yttrium chromium boride (YCrB4) (Pbam) by r2SCAN+rVV10 => mean atomic volume 9.8 Å3/atom [experiment: volume = 9.87 Å³/atom (diffraction)]
AgBO2 (silver metaborate) (Cc) by r2SCAN => modulus of elasticity in shear 11 GPa, elastic modulus (E) 29 GPa
Na2BSO4F3 (P-1) by r2SCAN => compression modulus 30 GPa
strontium gallium oxide (Sr3Ga4O9) (P-1) by r2SCAN => modulus of elasticity in shear 32 GPa, elastic modulus (E) 84 GPa
CuGeAsSe (R3m) by HSEsol => theoretical electronic band gap 0.00 eV
ThCr2Si2-type ScCo2Si2 by the RPA on formation and cohesion (on r2SCAN's orbitals) (remark: from ferromagnetic hcp Co) => ΔEf^RPA -0.69 eV atom⁻¹
Ru-Ir compound RuIr (P-6m2), (10-10) surface plane by r2SCAN => E_surf 3.02 J/m^2
Sr2P4O12·6H2O (P-1) by HSE06 => theoretical electronic band gap 7.46 eV
NiPtF6 (R-3) by r2SCAN+U => compression modulus 49 GPa
SiTe (silicon monotelluride) (Cmc21) by r2SCAN+rVV10 => mass density 4.51 g/cc, energy above the convex hull of competing phases 58 meV per atom, crystal binding energy relative to isolated atoms 3.68 eV atom⁻¹
bayerite aluminium hydroxide by HSE06 => theoretical lowest direct bandgap 7.59 eV
X2-Y2SiO5 (C2/c) by derived from r2SCAN and from diffusion Monte Carlo on cohesion (with LDA's fixed nodes) => DMC atomization energy per unit volume 0.534 eV/Å³